{"formula": "wurtzite AlP", "sg": "P63mc", "measured": "AlP (F-43m): band gap 2.45 eV (300 K, indirect)", "xc": "SCAN", "theoretical largest eigenvalue gap in the neighborhood of the Fermi level [eV]": 2.292, "theoretical energy gap between occupied and unoccupied states [eV]": 2.292}
{"formula": "orthorhombic SnSe", "sg": "Pnma, #62", "measured": "SnSe (Fm-3m): volume 27.27 Å³/atom (diffraction)", "xc": "rev-vdW-DF2", "atomic volume [Å^3/atom]": 27.4}
{"formula": "rhombohedral ordered MgS0.5Se0.5(11-20)", "sg": "R-3m, #166", "case": "9.4 Å thin film", "xc": "PBEsol", "VBM depth below vacuum [eV]": 4.86}
{"formula": "orthorhombic ordered MgGeCSe0.5S0.5", "sg": "Fmm2, #42", "xc": "BLYP", "remark": "doubtful", "average electron effective mass [mₑ]": 0.40}